MgZnHf2O6 (R3) by optB88-vdW+U -> calculated energy band gap 4.8 eV
BAl3N4 (C2/m) by PBEsol -> hole effective mass (harmonic mean over directions) 0.863 m₀
C15 NaPt2 (Fd-3m) by PBEsol -> ΔEf -0.3 eV/atom
Cs2BiSbO4 (C2), C2 order with 33% unlike pairs by r2SCAN (remark: doubtful: it includes the strain energy of another functional's geometry) -> E_rel (reference: C2 ordering, 100% unlike pairs) 0.667 meV atom⁻¹
wurtzite-derived zinc silicon nitride by GLLB-SC -> CBM effective mass 0.33 m₀
WO3 (Pm-3m) by r2SCAN -> atomic volume 14 A^3/atom; vs experimental value: WO3 (P21/c): volume 13.22 Å³/atom (diffraction)
zinc-blende aluminum arsenide, -2% uniaxial strain along [111] by GW (G₀W₀@PBE) -> calculated Eg^dir 2.421 eV; vs experimental value: unstrained AlAs (zinc blende, F-43m): smallest direct gap 2.9 eV (photoresponse of surface barrier contact)
Pd2Ni2AuIn5 (Pm) by PBEsol (remark: doubtful) -> D(E) averaged from about 0.2 eV below to about 0.2 eV above EF 0.406 states/eV per atom
BST50 (P4mm) by SevenNet-l3i5 (machine-learned potential) -> atomic volume 13 A^3/atom
In3Ga3WO12 (R3) by PET-MAD-S 1.6+D3(BJ) (machine-learned potential) -> atomic volume 11 A^3/atom
Pt3SSe5 (P3m1), -1.5% uniaxial strain along [11-20] by rev-vdW-DF2 -> atomic volume 21 A^3/atom
Zr3STe5 (P3m1), -1% biaxial strain in the (0001) plane by PBE+D3(BJ) -> relative change in the (0001) interplanar spacing 0.710 %
AlBN2 (Cm), -1% biaxial strain in the (001) plane by PBE -> min. optical phonon freq. at Γ (imag. as negative) 134.6 cm-1, average ε∞ 5.129, isotropically averaged refractive index n(λ → ∞) 2.265
pyrochlore cadmium pyrotantalate, +3% biaxial strain in the (001) plane, other dimensions held by HSE06@PBE -> calculated energy band gap 3.4 eV; vs experimental value: unstrained Cd2Ta2O7 (Fd-3m): band gap 3.35 eV
Ga5NSb4 (I-4) by PBEsol+D3 -> atomic volume 24 A^3/atom
vanadium nitride (Fm-3m) by r2SCAN -> atomic volume 9 A^3/atom; vs experimental value: volume 8.79 Å³/atom (diffraction)
alpha-cristobalite silica, +1.2% uniaxial strain along [100] by r2SCAN -> CBM effective mass 0.54 m₀; vs experimental value: SiO2 (amorphous): electron mass 0.5 m_e (film, tunnelling effective mass, thermally grown thin oxide, Fowler-Nordheim tunnelling)
HfNbO4 (P-4m2), at 10 GPa by PBEsol -> unit cell dimension a 3.502 angstrom, c 4.938 angstrom, mass density 9.198 g cm⁻³, mean nearest-neighbour distance 2.045 angstrom, minimum first-shell coordination distance d_min of Hf 2.055 angstrom, longest Hf–neighbour distance in the first coordination sphere 2.262 angstrom
ScFeCl6, nanosheet, +1% biaxial strain in its plane by PBEsol -> mean nearest-neighbour distance 2.392 angstrom, out-of-plane distance between the outermost atoms 2.769 angstrom, minimum first-shell coordination distance d_min of Fe 2.380 angstrom, longest Fe–neighbour distance in the first coordination sphere 2.380 angstrom
ordered IrGe0.5Si0.5 (Pmn21) by r2SCAN -> D(E) averaged from about 0.2 eV below to about 0.2 eV above EF 0.445 states/eV per atom
CdInAlO4 (R3m), -0.75% biaxial strain in the (0001) plane by LDA -> calculated energy band gap 1.0 eV
IrPdSi2 (Pmn21) by PBEsol -> atomic volume 14 A^3/atom
hexagonal LaH3O3 by PBE -> calculated energy band gap 3.7 eV
TaTiAl2 (I4/mmm) by PBE -> atomic volume 16 A^3/atom
ordered Ge2.5Si0.5N4 (I-4), +2.4% biaxial strain in the (001) plane, other dimensions held by PBE0@PBE -> calculated energy band gap 3.8 eV
Li2PdAg (Fm-3m) by r2SCAN (remark: without LO-TO splitting) -> ω_max(Γ) 410 cm-1
ScVO2F2 (C2/c) by PBE+U -> maximum local spin moment 1.910 Bohr magnetons
defect chalcopyrite CdGa2Se4 (I-4) by MACE-MPA-0 (machine-learned potential) -> ΔEf -0.6 eV/atom
InGa2B3N6 (P3m1), at 1.5 GPa by vdW-DF2 -> calculated energy band gap 0.7 eV
Ba2HgCuO4 (P4/mmm), +2.4% biaxial strain in the (100) plane by PET-OMat-S (machine-learned potential) -> atomic volume 20 A^3/atom
Ti2C (Fd-3m), +1% biaxial strain in the (001) plane by PBEsol -> D(E) averaged from about 0.4 eV below to about 0.4 eV above EF 0.530 states/eV per atom, total energy per atom referenced to zero strain 1.564 meV atom⁻¹, mean biaxial stress (tension positive) 2.003 GPa
NaCo4Sb12 (Im-3) by PBEsol -> calculated energy band gap 0.0 eV